DFT results

According to r2SCAN, Co3Hf2Sn2 (space group R3m) has a mean Bader charge (Hf) of 1.49 e, a mean Bader charge (Co) of -0.83 e and a mean Bader charge (Sn) of -0.25 e.

According to r2SCAN+rVV10, C9H8BrIOSe (space group P21) has a nearest neighbours (H–O) of 1.00 Å, a nearest neighbours (C–H) of 1.08 Å, a nearest neighbours (C–C) of 1.33 Å, a nearest neighbours (C–Se) of 1.89 Å, a nearest neighbours (C–Br) of 1.90 Å and a nearest neighbours (C–I) of 2.11 Å.

At the r2SCAN level, MgO6Ra2Te (space group Fm-3m) shows an electron effective mass of 0.34 electron masses.

According to r2SCAN shifted to the HSE06 gap, CsIO8S2 (space group C2/m) has an onset of direct absorption at 1 per μm of 4.43 eV, a computed onset above band gap of 0.35 eV, an onset of direct absorption at 10 per μm of 4.58 eV, a direct absorption at 589 nm of 0.00 per μm and an efficiency of an ideal solar cell 0.5 μm thick by direct absorption of 0.0 %.

At the r2SCAN level, AsNi5 (space group Cmmm) shows a nearest neighbours (Ni–Ni) of 2.46 Å and a nearest neighbours (Ni–As) of 2.49 Å.

According to r2SCAN+rVV10, BaTe2Y (space group R3m) has a mean Bader charge (Ba) of 1.20 e, a mean Bader charge (Y) of 1.74 e and a mean Bader charge (Te) of -1.47 e.

Experimentally, ClCu2H3O3 (P21/m) has a refractive index of 1.8 (at 589 nm, middle principal value). Experimentally, ClCu2H3O3 (atacamite, Pnma) has a size of the birefringence of 0.047 (single crystal, at 589 nm). According to r2SCAN+rVV10 shifted to the HSE06 gap, ClCu2H3O3 (space group P21/m) has a refractive index at long wavelengths of 1.81, an electronic permittivity of 3.27, a refractive index at 589 nm of 1.85, a birefringence at long wavelengths of 0.072, a birefringence at 589 nm of 0.093 and a Abbe number of 24.

According to r2SCAN, AgBa3Sn3 (space group C2/m) has a states at Fermi level with spin-orbit coupling of 0.40 per eV per atom.